Calculated properties

Crystal & Space group & System & Functional & Remark & Result & measured \\
\hline
ordered SrCaSi₀.₅Ge₀.₅ & Imma, no. 74 & (001)-plane biaxial strain: -1.5% & MVS & - & hole mass (harmonic mean over directions) 0.439 m_e & - \\
ordered Sn₀.₂Si₀.₈ & Imm2, no. 44 & - & HSE & - & computed smallest direct gap 1.013 eV & - \\
Ba₃HfZr₂As₆ & C2/m, no. 12 & cell parameters taken from Ba₃HfZr₂P₆ & HSE & - & density of states within about 0.4 eV of the Fermi level 0.126 states/eV per atom & - \\
ordered LiVSe₁.₅S₀.₅ & P3m1, no. 156 & - & CAM-B3LYP & - & computed smallest direct gap 2.738 eV & - \\
thoreaulite (Ta₂SnO₆) & - & - & DD-RSH-CAM & - & computed band gap 3.59 eV & - \\
SrPtH₄ & Immm, no. 71 & shear strain of +1.12% between the [001] and [100] directions & r²SCAN-L & - & computed smallest direct gap 2.225 eV & - \\
Ag₃TeSe₄ & Imma, no. 74 & - & r²SCAN & - & energy of formation -0.06 eV/atom & - \\
Ca₂Pd₃AgIn₄ & P4̄m2, no. 115 & - & MACE-MPA-0 (machine-learned potential) & - & energy of formation -0.50 eV/atom & - \\
Ga₂Al₂BAs₅ & Cm, no. 8 & Cm chemical order, 53% hetero-pairs & GGA-PBEsol & doubtful: it relaxed to a cell whose proportions differ from the given one's by over 8% & energy relative to the Cm order with 58% unlike pairs 0.067 meV/atom & - \\
ordered Sr₀.₅Ca₀.₅Co₂O₂ & I422, no. 97 & - & r²SCAN & - & computed band gap 0.00 eV & - \\
PtNiGeSi & P4mm & - & RPA@r²SCAN & - & energy of formation -0.29 eV/atom & - \\
V₂Al & Fmmm, no. 69 & - & r²SCAN & - & density of states within about 0.2 eV of the Fermi level 0.788 states/eV per atom; mean Fermi velocity 3.254 10⁵ m/s; shear modulus (Hill average) 78.08 GPa; Young's modulus (Hill average) 202.6 GPa; energy relative to the I4/mmm structure 41.90 meV/atom; Poisson's ratio (Hill average) 0.297 & - \\
MgLi₂PbS₄ & I4̄2m, no. 121 & - & GGA-PBEsol & - & volume 22.3 Å³/atom & - \\
Cs₃BiAs₆Se₁₂ & P3̄, no. 147 & - & PET-OMat-S (machine-learned potential) & without LO-TO splitting & top optical phonon 273 cm-1 & - \\
Pt₃AuZn₄ & P4/mmm, no. 123 & - & GGA-PBEsol & - & density of states within about 0.2 eV of the Fermi level 0.246 states/eV per atom & - \\
SnGe₉Si₂ & P4̄m2, no. 115 & - & EV93 & - & computed band gap 0.45 eV & - \\
ScOCl & Pmmn, no. 59 & - & r²SCAN+D3(BJ) & - & lattice constant a 3.465 Å; lattice constant b 3.956 Å; lattice constant c 8.062 Å; density 2.897 g/cm³; mean distance to the nearest neighbour 2.218 Å & a = 3.466 Å (single crystal, 295 K, single-crystal X-ray diffraction, on the paper's own axes) \\
Mo₂TiSe₆ & C2/m, no. 12 & - & rev-vdW-DF2 & - & energy of formation -0.73 eV/atom & - \\
SnSi₈C & R3m, no. 160 & P = 6 GPa & r²SCAN & - & volume 18.3 Å³/atom & - \\
ZrS₂ & P6₃mc, no. 186 & (0001)-plane biaxial strain: -1% & r²SCAN+rVV10 & - & volume 22.8 Å³/atom & - \\
NbRu5CoAl5 & I-4m2 & at 9 GPa & r²SCAN & - & lattice constant a 4.185 Å; lattice constant c 17.72 Å; density 8.479 g/cm³; mean distance to the nearest neighbour 2.542 Å; shortest distance from Al to its first shell of neighbours 2.515 Å; longest distance from Al to its first shell of neighbours 3.033 Å & - \\
Ti₅NbNi₆ & Immm, no. 71 & - & r²SCAN & - & density 7.076 g/cm³; mean distance to the nearest neighbour 2.502 Å; lattice constant a 4.159 Å; lattice constant b 6.477 Å; lattice constant c 11.93 Å; mean distance from the Ni site to its 13 nearest neighbours 2.710 Å & - \\
MgMnTeO6 & P312 & at 2 GPa & PET-OMat-S (machine-learned potential) & not the ground state & volume 11.0 Å³/atom & - \\
Nb₂PtCo₃ & R3̄m, no. 166 & +2% uniaxial deformation along [11̄00] & WC & - & density of states within about 0.2 eV of the Fermi level 1.547 states/eV per atom & - \\